Relaxed structures from a DFT study of cubic SrTiO3 (Pm-3m) with Si on 3.7% of the Ti sites (6.2×10²⁰ cm⁻³); periodic array of neutral dopants, at the undoped r2SCAN lattice

They can include metastable forms, forms that only their symmetry keeps from distorting, and reference structures, such as a clean host or a free molecule. Many lattices were held, and may come from another functional.

A doped cell (81 O, 1 Si, 27 Sr and 26 Ti atoms), relaxed in r2SCAN on the undoped crystal's lattice:
135
Lattice="11.72 0 0 0 11.72 0 0 0 11.72" pbc="T T T"
Sr 0.025 0.025 0.025
Sr 3.881 0.025 0.025
Sr 7.813 0.008 0.008
O 5.841 1.953 0.008
O 9.786 1.953 0.008
Sr 0.025 3.881 0.025
Sr 3.881 3.881 0.025
Sr 7.813 3.899 0.008
O 1.953 5.841 0.008
O 5.86 5.86 0.003
O 9.767 5.86 0.003
Sr 0.008 7.813 0.008
Sr 3.899 7.813 0.008
O 1.953 9.786 0.008
O 5.86 9.767 0.003
O 9.767 9.767 0.003
O 1.953 1.953 0.114
O 5.841 0.008 1.953
O 9.786 0.008 1.953
O 1.953 0.114 1.953
O 0.114 1.953 1.953
Si 1.953 1.953 1.953
O 3.793 1.953 1.953
Ti 5.823 1.953 1.953
O 7.813 1.953 1.953
Ti 9.804 1.953 1.953
O 1.953 3.793 1.953
O 5.841 3.899 1.953
O 9.786 3.899 1.953
O 0.008 5.841 1.953
Ti 1.953 5.823 1.953
O 3.899 5.841 1.953
O 7.813 5.848 1.953
Ti 5.858 5.858 1.953
Ti 9.769 5.858 1.953
O 1.953 7.813 1.953
O 5.848 7.813 1.953
O 9.779 7.813 1.953
O 0.008 9.786 1.953
Ti 1.953 9.804 1.953
O 3.899 9.786 1.953
Ti 5.858 9.769 1.953
O 7.813 9.779 1.953
Ti 9.769 9.769 1.953
O 1.953 1.953 3.793
Sr 0.025 0.025 3.881
Sr 3.881 0.025 3.881
Sr 7.813 0.008 3.899
O 5.841 1.953 3.899
O 9.786 1.953 3.899
Sr 0.025 3.881 3.881
Sr 3.881 3.881 3.881
Sr 7.813 3.899 3.899
O 1.953 5.841 3.899
O 5.86 5.86 3.903
O 9.767 5.86 3.903
Sr 0.008 7.813 3.899
Sr 3.899 7.813 3.899
Sr 7.813 7.813 3.914
O 1.953 9.786 3.899
O 5.86 9.767 3.903
O 9.767 9.767 3.903
O 1.953 0.008 5.841
O 0.008 1.953 5.841
Ti 1.953 1.953 5.823
O 3.899 1.953 5.841
O 7.813 1.953 5.848
O 1.953 3.899 5.841
O 1.953 7.813 5.848
O 5.86 0.003 5.86
O 9.767 0.003 5.86
Ti 5.858 1.953 5.858
Ti 9.769 1.953 5.858
O 5.86 3.903 5.86
O 9.767 3.903 5.86
O 0.003 5.86 5.86
Ti 1.953 5.858 5.858
O 3.903 5.86 5.86
Ti 5.856 5.856 5.856
O 7.813 5.858 5.858
Ti 9.77 5.856 5.856
O 5.858 7.813 5.858
O 9.769 7.813 5.858
O 0.003 9.767 5.86
Ti 1.953 9.769 5.858
O 3.903 9.767 5.86
Ti 5.856 9.77 5.856
O 7.813 9.769 5.858
Ti 9.77 9.77 5.856
Sr 0.008 0.008 7.813
Sr 3.899 0.008 7.813
O 1.953 1.953 7.813
O 5.848 1.953 7.813
O 9.779 1.953 7.813
Sr 0.008 3.899 7.813
Sr 3.899 3.899 7.813
Sr 7.813 3.914 7.813
O 1.953 5.848 7.813
O 5.858 5.858 7.813
O 9.769 5.858 7.813
Sr 3.914 7.813 7.813
Sr 7.813 7.813 7.813
Sr 11.712 7.813 7.813
O 1.953 9.779 7.813
O 5.858 9.769 7.813
O 9.769 9.769 7.813
Sr 7.813 11.712 7.813
O 1.953 0.008 9.786
O 5.86 0.003 9.767
O 9.767 0.003 9.767
O 0.008 1.953 9.786
Ti 1.953 1.953 9.804
O 3.899 1.953 9.786
Ti 5.858 1.953 9.769
O 7.813 1.953 9.779
Ti 9.769 1.953 9.769
O 1.953 3.899 9.786
O 5.86 3.903 9.767
O 9.767 3.903 9.767
O 0.003 5.86 9.767
Ti 1.953 5.858 9.769
O 3.903 5.86 9.767
Ti 5.856 5.856 9.77
O 7.813 5.858 9.769
Ti 9.77 5.856 9.77
O 1.953 7.813 9.779
O 5.858 7.813 9.769
O 9.769 7.813 9.769
O 0.003 9.767 9.767
Ti 1.953 9.769 9.769
O 3.903 9.767 9.767
Ti 5.856 9.77 9.77
O 7.813 9.769 9.769
Ti 9.77 9.77 9.77
Sr 7.813 7.813 11.712
